ZrTi3Si8 [Amm2], neutral Si vacancy (next to 2 Si, 4 Ti and 2 Zr), 36-atom cell; DFT-r2SCAN; average displacement of first-nearest-neighbor atoms away from the defect site: -0.063 angstrom; maximum displacement of a host atom from its unrelaxed position: 0.510 angstrom
Mg14AgSb [P-6m2], neutral Mg vacancy (next to 10 Mg and 2 Sb), 32-atom cell; DFT-r2SCAN; DOS within ~0.4 eV of E_F: 0.387 states/eV per atom
monoclinic ordered BaI1.75Cl0.25 [Pm]; PET-OMAD-S (machine-learned potential); volume per atom: 39.0 Å³/atom
thortveitite (Sc2Si2O7) [C2/m], In substituting for Sc, 1 in 6; PET-OMat-S (machine-learned potential); substitutional energy: 5.09 eV
C49 TiSi2 [Cmcm], (001) surface, 5.3 Å film; r2SCAN+rVV10; E_vac − E_F: 4.58 eV [experiment: TiSi2 (Fddd): work function = 4 eV]
monoclinic ordered SnS1.25Te0.5Se0.25 [Cm]; DFT-PBE; bulk modulus B: 31 GPa
trigonal In2AlP3 [P3m1], neutral In interstitial (In_{i}), 24-site supercell; DFT (LDA) (remark: doubtful); net magnetic moment of the simulation cell (spin only): 0.000 Bohr magnetons; maximum site-projected spin moment: 0.000 Bohr magnetons
In3Ga2P2As3 [Imm2]; PET-OMat-S (machine-learned potential); bulk modulus B: 56 GPa
L12 AgPt3 [Pm-3m], (111) surface, 6.8 Å film; RPBE (remark: doubtful: it includes the strain energy of another functional's geometry); surface energy σ: 0.92 J/m2
orthorhombic ZrGeSi [F222]; DFT-PBEsol; volume per atom: 16.9 Å³/atom
orthorhombic NiIrSi2 [Pmn21], (100) surface, 6.9 Å slab; DFT-PBEsol; surface energy σ: 2.31 J/m2
hexagonal La5Bi3 [P63/mcm]; DFT-PBE; cell parameter a: 9.733 angstrom; c lattice constant: 6.748 angstrom
orthorhombic CoMnP2 [Pmn21], (010) surface, 10.2 Å slab; DFT-PBEsol (remark: doubtful); mean nearest-neighbor separation: 2.211 angstrom; z_max − z_min of the slab's atomic positions: 9.361 angstrom; smallest interatomic separation: 2.188 angstrom
rhombohedral ordered In0.25Ga0.5Al0.25Sb [R3m], (11-20) surface, 8.8 Å slab; r2SCAN+rVV10; electron affinity: 3.93 eV
α-molybdenum trioxide [Pnma]; rev-vdW-DF2; volume per atom: 12.8 Å³/atom [experiment: volume = 12.69 Å³/atom (diffraction)]
gallium antimonide, (110) slab, approximately 11 Å thick, with Bi on the outermost Sb sites; HSE06@PBE; electron affinity: 3.56 eV
cubic Al2Ru [Fm-3m], (110) surface, 6.1 Å slab; DFT-PBEsol; E_vac − E_F: 4.50 eV
IrO2 [P42/mnm], (100) surface, 4.5 Å film; vdW-DF-cx; E_vac − E_F: 6.07 eV
Al5GaAs6 [P31m], (10-10) surface, 18.2 Å film; MACE-MPA-0 (machine-learned potential); surface energy σ: 0.60 J/m2
trigonal ordered Ga0.5Al0.5As0.5Sb0.5 [P3m1], Si at the Ga position (SiGa), 1 in every 9 substituted; DFT-PBEsol (remark: doubtful: it includes the strain energy of another functional's geometry); substitutional energy: 1.16 eV
tetragonal Sc2CN [P4/mmm]; MACE-MPA-0 (machine-learned potential); maximum zone-centre phonon frequency ω_max of the modelled cell: 516.7 cm^-1; excess enthalpy over a mechanical mixture of Fm-3m ScN and Fm-3m ScC: 61.84 meV per atom
trigonal WVC [P3m1]; DFT-r2SCAN; cell parameter a: 2.972 angstrom; c lattice constant: 4.567 angstrom; mass density: 11.73 g/cc; mean nearest-neighbor separation: 2.057 angstrom; average bond length from W to its 3 closest atoms: 2.118 angstrom
SnSSe [P3m1], sheet, 2 layers; DFT-HSE06; theoretical bandgap: 1.49 eV [experiment: SnSSe (alloy, P-3m1): band gap = 1.59 eV (nanostructure, diffuse reflectance)]
gamma-zinc chloride, two-dimensional structure, 2 ML; vdW-DF-cx; E_vac − E_VBM: 7.69 eV